CoPtSi₄ (P4/mmm, no. 123) was studied in BEEF-vdW, where its volume equals 14.5 Å³ per atom. Within HSE06, Cl₄Fr₂I₂Mn (I4/mmm, no. 139) (remark: doubtful: the cells may differ in a second way, such as a distortion that only some of them made, so their differences needn't come from the stated change) is found to have a volume of 37.1 Å³ per atom. Within r²SCANh, O₆Sr₂TiZr (Pm, no. 6) is found to have a volume of 17.4 Å³ per atom. BaCaPt2N2 (P-4m2) was studied in LDA, where its volume equals 17.8 Å³ per atom. Fe₃Ni (P6₃/mmc, no. 194) was studied in HSE06 (remark: not the ground state), where its volume equals 12.3 Å³ per atom. AgSn (I4₁/amd, no. 141) was studied in GGA-PBEsol, where its volume equals 20.9 Å³ per atom. BaI₅La (C2/c, no. 15) was studied in r²SCAN, where its volume equals 41.1 Å³ per atom. Nb₃Pt₂Ta₅ (Amm2, no. 38) was studied in HSE06, where its volume equals 17.4 Å³ per atom. Experiment gives Al2O3 (R-3c) at ambient pressure a volume of 8.50 Å³/atom (diffraction). Within LDA, Al₂O₃ (aluminum(III) oxide) (P6₃/mmc, no. 194) (pressurized to 4 GPa) is found to have a volume of 8.7 Å³ per atom. Within mBEEF, FrNbSe₄Tl₂ (I-42m, no. 121) is found to have a volume of 37.3 Å³ per atom. Within r²SCAN, Cu₂In₃PdY₃ (P-62m, no. 189) is found to have a volume of 21.3 Å³ per atom. In the lab, unstrained Cr3Si (Pm-3n) shows a volume of 11.81 Å³/atom (diffraction). Cr₃Si (trichromium silicide) (Pm-3n, no. 223) (under biaxial strain of -3% in the (111) plane) was studied in HSE06, where its volume equals 10.6 Å³ per atom. V2MoTe6 (C2/m) was studied in r²SCAN+D3(BJ), where its volume equals 25.0 Å³ per atom. BaO₅SiZr (C2/c, no. 15) was studied in MACE-MPA-0 (machine-learned potential), where its volume equals 14.9 Å³ per atom. PtSe₄Sn (Imma, no. 74) was studied in r²SCAN, where its volume equals 25.6 Å³ per atom. Within GGA-PBEsol, Ga₂S₂Te₂Zn (C2, no. 5) is found to have a volume of 25.2 Å³ per atom. Within GGA-PBEsol, Cu₄HfPt (F-43m, no. 216) is found to have a volume of 13.1 Å³ per atom. Within r²SCAN, Al₃MnRh₂ (P4/mmm, no. 123) (under biaxial strain of +1% in the (110) plane) is found to have a volume of 13.5 Å³ per atom. GeIn₂MgN₄ (I-42m, no. 121) was studied in r²SCAN, where its volume equals 13.6 Å³ per atom. Within PET-OMat-S (machine-learned potential), Sn2Ge2STe3 (R3m) is found to have a volume of 28.9 Å³ per atom. Within r²SCAN, CoFe₂Sn (F-43m, no. 216) is found to have a volume of 13.3 Å³ per atom. Pb₄SSe₃ (Pmmm, no. 47) was studied in HSE06, where its volume equals 28.7 Å³ per atom. Mg₄OP₂ (I4/mmm, no. 139) was studied in LDA, where its volume equals 15.0 Å³ per atom. Within rev-vdW-DF2, TiIr2Ga (Fm-3m) is found to have a volume of 14.5 Å³ per atom. Within LDA, CaSeTeY (R3m, no. 160) is found to have a volume of 25.6 Å³ per atom. Within GGA-PBEsol, LaNaO₄Zr (P4/nmm, no. 129) is found to have a volume of 14.8 Å³ per atom. Within PET-MAD-S 1.6 (machine-learned potential), CdCl₆CsSc (P312, no. 149) is found to have a volume of 33.3 Å³ per atom. Ta3Al5 (Cmmm) was studied in GGA-PBEsol, where its volume equals 16.1 Å³ per atom. Ta2Ru3 (Fmmm) was studied in HSEsol+SOC, where its volume equals 15.2 Å³ per atom. Within PET-MAD-S 1.6 (machine-learned potential), Ba6SrCa2Zn3 (Cmm2) (+3% biaxial strain in the (001) plane) is found to have a volume of 44.8 Å³ per atom. AlCoIrSc (I-4m2, no. 119) was studied in HSE06, where its volume equals 14.0 Å³ per atom. Within r²SCAN-L, GeHfO₈Sn₂ (Pmmm, no. 47) is found to have a volume of 11.7 Å³ per atom.